First-principles data

Task: estimate the r²SCAN result for TiTaSiGe [Pmm2] (constrained to the ZrTiSiGe lattice).
Answer: theoretical E_gap 0.00 eV

Q: What does r²SCAN+rVV10 give for cubic SrTiO3 [Pm-3m]?
A: The bulk elastic modulus is 194 GPa.
Experimentally, SrTiO3 (Pm-3m) has a bulk modulus of 176 GPa (298 K, isothermal).

Q: What does PBE+SOC give for K2Sr8Si3S5 [Fmm2] (at 1.5 GPa) (remark: doubtful: the average over energy may be far from the value at the Fermi level itself, and can even change the other way)?
A: The N(E) within ~0.4 eV of EF is 0.465 states/eV per atom.

Q: What does MACE-MPA-0 (machine-learned potential) give for copper indium telluride [C2/m] ((100)-plane biaxial strain: -1%)?
A: The V/N is 25.8 Å^3/atom.
Experiment gives unstrained CuInTe2 (I-42d) a volume of 29.33 Å³/atom (diffraction).